{"compound": "Cu6 Lu1 O8", "space_group": "Fm-3m, #225", "method": "PBEsol", "atomic volume [Å³/atom]": 12.8}
{"compound": "Mo2 S8 Ta1 Ti1", "space_group": "P-6m2, #187", "method": "WC", "density of states within about 0.4 eV of the Fermi energy [states/eV per atom]": 0.297}
{"compound": "CoAl2", "space_group": "Fddd", "system": "on the lattice of CoCd2", "method": "PBEsol+DMFT", "largest long-lived d-shell local moment in the paramagnetic state [μ_B]": 0.459, "largest instantaneous d-electron local moment [μ_B]": 1.463, "quasiparticle mass renormalisation": 1.804}
{"compound": "Al3 Ga5 Se7 Te1", "space_group": "P3m1, #156", "method": "r2SCAN+D3(BJ)", "atomic volume [Å³/atom]": 25.3}
{"compound": "Cr1 O3 Y1", "space_group": "Pnma, #62", "system": "+0.8% uniaxial strain along [100]", "method": "r2SCAN+rVV10", "remark": "not the ground state", "hole effective mass (harmonic mean over directions) [m_e]": 2.652, "max. atomic spin moment ms [μ_B]": 2.824, "expt.": "unstrained Cr1 O3 Y1 (orthorhombic perovskite, Pnma): ordered moment 3 μB (for Cr, neutron diffraction)"}
{"compound": "Ca1 Fe1 Ge2 Ir1", "space_group": "I-4m2, #119", "system": "+1.5% biaxial strain in the (100) plane", "method": "r2SCAN", "atomic volume [Å³/atom]": 17.9}
{"compound": "Al2 Cr1", "space_group": "P6/mmm, #191", "method": "PET-OMat-S (machine-learned potential)", "atomic volume [Å³/atom]": 13.8}
{"compound": "Au1 Sb2 U1", "space_group": "P4/nmm, #129", "method": "PBEsol", "remark": "not the ground state", "ΔHf [eV/atom]": -0.23}
{"compound": "C2H8FN4O4P", "space_group": "Cc, #9", "system": "-1.5% uniaxial strain along [001]", "method": "SOGGA", "calculated band-gap energy [eV]": 5.04}
{"compound": "Ag1 Bi3 Cu3", "space_group": "I4mm, #107", "method": "HSE06", "calculated band-gap energy [eV]": 0.00}
{"compound": "Au3 La1 O4", "space_group": "Pm-3n, #223", "method": "SevenNet-0 (machine-learned potential)", "atomic volume [Å³/atom]": 14.9}
{"compound": "B2 Pb1 S4", "space_group": "I422, #97", "system": "on the lattice of PbB2Se4", "method": "HSE06", "calculated band-gap energy [eV]": 2.87}
{"compound": "Ag1 F3 Na1", "space_group": "Pm-3m, #221", "method": "r2SCAN+rVV10", "density of states within about 0.4 eV of the Fermi energy [states/eV per atom]": 0.260}
{"compound": "As1 Nb1 Ni1", "space_group": "P-62m, #189", "method": "PBEsol", "B0 [GPa]": 206}
{"compound": "At1 I7 Pb4", "space_group": "Cm, #8", "method": "HSE06", "remark": "doubtful: it includes the strain energy of another functional's geometry", "ΔHf [eV/atom]": -0.82}
{"compound": "Cs2NaVClF5", "space_group": "I4mm", "method": "r2SCAN", "max. atomic spin moment ms [μ_B]": 1.855}
{"compound": "Al1 In3 P2 Sb2", "space_group": "P-4m2, #115", "method": "mBEEF", "ΔHf [eV/atom]": -0.27}
{"compound": "rock-salt LuBi", "space_group": "Fm-3m", "system": "-1.5% uniaxial strain along [001], other dimensions held", "method": "LDA+SOC", "calculated band-gap energy [eV]": 0.00, "expt.": "unstrained LuBi (Fm-3m): band gap 0 eV (metallic, no gap)"}
{"compound": "Ir3 Te4", "space_group": "R-3m, #166", "system": "-0.8% biaxial strain in the (11-20) plane", "method": "r2SCAN", "calculated band-gap energy [eV]": 0.00}
{"compound": "Ba2AlTaO6", "space_group": "Fm-3m", "method": "MACE-MPA-0+D3(BJ) (machine-learned potential)", "remark": "without LO-TO splitting", "highest optical phonon frequency at Γ [cm⁻¹]": 762}
{"compound": "Ge2 La4 S1 Se1", "space_group": "Cmmm, #65", "method": "HSE06", "density of states within about 0.2 eV of the Fermi energy [states/eV per atom]": 0.168, "polycrystalline shear modulus in the Voigt-Reuss-Hill approximation [GPa]": 40.01, "Hill-averaged Young's modulus [GPa]": 100.0, "Poisson's ratio (Voigt–Reuss–Hill average)": 0.250, "isotropic aggregate VP [km/s]": 4.518, "vt (polycrystal) [km/s]": 2.609}
{"compound": "Au1 Pd1 Ti8 Zn2", "space_group": "I4/mmm, #139", "method": "LDA", "remark": "doubtful: it includes the strain energy of another functional's geometry", "ΔHf [eV/atom]": -0.28}
{"compound": "Au1 Cu2 In1", "space_group": "P4/mmm, #123", "method": "r2SCAN", "calculated band-gap energy [eV]": 0.00}
{"compound": "GaCoF6", "space_group": "R-3", "system": "at 5 GPa", "method": "r2SCAN", "density of states within about 0.2 eV of the Fermi energy [states/eV per atom]": 0.630, "spin polarization near the Fermi level [%]": -100, "max. atomic spin moment ms [μ_B]": 3.242}